Computed values

| compound | space group | system | method | remark | average volume per atom [Å³/atom] | measured |
|---|---|---|---|---|---|---|
| Sr-Rh-Zn compound Sr2RhZn | P21/m | - | GGA-PBEsol | - | 27.1 | - |
| TiZr2Se3Te2S | Cm | - | r2SCAN+D3(BJ) | - | 26.3 | - |
| MgGa2GeN4 | I-42m | - | GGA-PBEsol | doubtful: it relaxed to a cell whose proportions differ from the given one's by over 8% | 11.5 | - |
| La2O3 | Pnma | - | GGA-PBEsol | - | 15.4 | La2O3 (Ia-3): volume = 18.62 Å³/atom (diffraction) |
| Mo-Co-Ni compound Mo3Co3Ni2 | Pmm2 | - | r²SCAN | doubtful | 12.6 | - |
| Ti-Ag compound TiAg | Imma | - | GGA-PBEsol | - | 16.5 | TiAg (P4/mmm): volume = 17.17 Å³/atom (diffraction) |
| Ge2Sn9C5 | R3m | - | r²SCAN | - | 20.4 | - |
| monoclinic Cu2SiS3 | - | biaxial ε∥ = +3%, (001) plane | r²SCAN | - | 18.1 | - |
| MoP2 (molybdenum phosphide) | Cmc21 | uniaxially strained by +0.75% along [100] | HSE | - | 14.5 | - |
| Li2HCl | R-3m | biaxial ε∥ = +3%, (0001) plane | PET-OMat-S (machine-learned potential) | - | 13.8 | - |
| Sn3Ge12C | P3m1 | - | GGA-PBEsol | - | 23.6 | - |
| CsTaAs2O8 | C2/m | biaxial ε∥ = +1%, (010) plane | HSE | - | 18.9 | - |
| TaS | P63/mmc | - | r2SCAN+rVV10 | - | 15.2 | - |
| Ta11Cr | Cmmm | -0.8% biaxial strain in the (100) plane | GGA-PBEsol | - | 17.1 | - |
| Sn5Se2Te3 | Immm | - | r²SCAN | - | 30.3 | - |
| SC16 GaAs | - | uniaxially strained by +1% along [110] | MACE-MPA-0 (machine-learned potential) | - | 22.2 | unstrained GaAs (F-43m): volume = 22.59 Å³/atom (diffraction) |